Formula & Symmetry & Case & Functional & Remark & Result & observed \\
\hline
monoclinic cobalt monogermanide(100) surface & - & 5.8 Å thick film & PET-OMat-S (machine-learned potential) & - & surface energy σ 1.66 J m-2 & - \\
WMoGe$_2$Si$_2$(100) surface & Cmmm, no. 65 & 9.3 Å thick film & GGA-PBE & - & electronic density of states near the Fermi level (within about 0.2 eV) 0.555 states/eV per atom & - \\
TiTa2Al9 & C2/m & - & SevenNet-0 (machine-learned potential) & - & formation energy from the elements -0.35 eV atom⁻¹ & - \\
tetragonal cesium superoxide(001) surface & I4/mmm, no. 139 & 14.3 Å thick film & r²SCAN & - & WF 4.34 eV & - \\
CuCr2Se4 & I41/amd & Al substituting for Cu, 1 in 4 & GGA-PBEsol & - & energy of substitution -1.01 eV & - \\
Sc$_3$AlN$_4$(11-20) surface & R-3m, no. 166 & 7.8 Å thick film & GGA-PBEsol & - & surface energy σ 2.91 J m-2 & - \\
3R-molybdenum disulphide & - & two-dimensional crystal, number of layers: 2 & MACE-MPA-0+D3(BJ) (machine-learned potential) & - & cleavage energy E$_{cl}$ 0.62 J m-2 & - \\
LiSrTiH$_6$ & F-43m, no. 216 & Cd replacing Li (CdLi), 1/4 substitution & GGA-PBE & - & net spin magnetisation per cell 5.001 Bohr magnetons; highest spin moment of any atom 0.927 Bohr magnetons & - \\
rutile-type ruthenium(IV) oxide(100) surface & - & 4.5 Å thick film & GGA-PBE & doubtful: it includes the strain energy of another functional's geometry & surface energy σ 1.40 J m-2 & - \\
zinc-blende HgSe & F-43m & - & GGA-PBEsol & - & bulk modulus B$_0$ 51 GPa & bulk modulus = 50 GPa (zincblende) \\
hexagonal-diamond germanium(10-11) surface & P6$_3$/mmc, no. 194 & hydrogen-terminated film, 7.7 Å thick & GGA-PBEsol & - & slab thickness between the outermost non-H nuclei 6.679 angstrom; d$_{min}$ (non-H atoms only) 2.421 angstrom & - \\
Mo$_4$S$_7$Se & Pm, no. 6 & Cr replacing Mo (CrMo) (site 3 of 4), 1/8 substitution & MACE-MPA-0+D3(BJ) (machine-learned potential) & - & energy of substitution 1.38 eV & - \\
Ga$_3$PAsSb(010) surface & Cm, no. 8 & 6.2 Å thick film & PBE+D3(BJ) & - & ionization potential (IP) 4.99 eV & - \\
MoSeTe & Pm, no. 6 & two-dimensional crystal, 1 ML & rSCAN & - & ionization potential (IP) 5.18 eV & - \\
Ta$_2$Mo$_2$S$_5$Te$_3$ & Cm, no. 8 & In replacing Mo (InMo) (12-fold site), 25% In-doped & PBE+D3(BJ) & - & a-axis lattice constant 27.10 angstrom; b lattice parameter 3.293 angstrom; c-axis lattice parameter 5.788 angstrom; ⟨d⟩ from the doped site to its 2 NNs 2.554 angstrom; relative change in volume per atom 3.148 % & - \\
Ge2N2O & Cmc21 & - & GGA-PBEsol & doubtful & formation energy from the elements -0.67 eV atom⁻¹ & - \\
α-quartz SiO2 & P3221 & N substituting for O, 1 in 18 & PBE+D3 & - & net spin magnetisation per cell 1 Bohr magnetons; highest spin moment of any atom 0.716 Bohr magnetons & - \\
ZrTiN2 & R-3m & neutral Zr vacancy, 28-atom cell & GGA-PBE & - & electronic density of states near the Fermi level (within about 0.4 eV) 0.304 states/eV per atom & - \\
InGaSe2 & R3m & sheet, 1 layer & GGA-PBE & doubtful & ionization potential (IP) 6.05 eV & - \\
Pt$_3$Se$_4$Te$_2$ & P3m1, no. 156 & Cl replacing Se (ClSe) (site 1 of 4), 1/16 substitution & PBE+D3(BJ) & - & electronic density of states near the Fermi level (within about 0.4 eV) 0.333 states/eV per atom & - \\
ferroelectric orthorhombic zirconium dioxide(100) surface & - & 8.0 Å thick film & GGA-PBEsol & - & calculated minimum direct band gap 3.676 eV & bulk ZrO2 (monoclinic, P21/c): smallest direct gap = 5.3 eV (electron energy loss spectroscopy) \\
GeSi$_3$ & R3m, no. 160 & As replacing Ge (AsGe), 12.5% arsenic-substituted, +4.5% equibiaxial strain in (0001) ∥ cubic {111} & GGA-PBE & - & a-axis lattice constant 4.096 angstrom; c-axis lattice parameter 18.72 angstrom; ⟨d⟩ from the doped site to its 4 NNs 2.509 angstrom; relative change in volume per atom -0.915 % & - \\
Al$_4$SbPAs$_2$ & Pm, no. 6 & neutral native As interstitial (As$_{i}$), 32-atom supercell & LAK & doubtful & net spin magnetisation per cell 1 Bohr magnetons & - \\
rutile manganese difluoride(001) surface & P4$_2$/mnm, no. 136 & 9.9 Å thick film & PBEsol+U & not the ground state & CBM depth below vacuum 2.60 eV & - \\